{"compound": "trigonal ordered CdS₀.₅Se₀.₅", "space_group": "P3m1, No. 156", "method": "r²SCAN", "K0 [GPa]": 55}
{"compound": "orthorhombic CsNiBO₃", "space_group": "P2₁2₁2₁, No. 19", "method": "PBE+U", "ΔEf [eV per atom]": -2.09}
{"compound": "monoclinic iron(II) chloride", "space_group": "C2/m, No. 12", "system": "+3% biaxial strain parallel to (001)", "method": "rev-vdW-DF2", "remark": "not the ground state", "magnetization M [μB/atom]": 0.00, "measured": "unstrained FeCl2 (R-3m): saturation moment per atom 1.467 μB (single crystal, in a saturating field, 4.2 K, saturation magnetisation above the metamagnetic transition)"}
{"compound": "orthorhombic Ti₃VO₈", "space_group": "C222, No. 21", "system": "-3% strain along the [100] axis, no transverse cell relaxation", "method": "GGA-PBE", "remark": "doubtful", "density of states within about 0.4 eV of the Fermi energy [states/eV per atom]": 0.271, "electron spin polarization in an energy window around EF [%]": 89.47}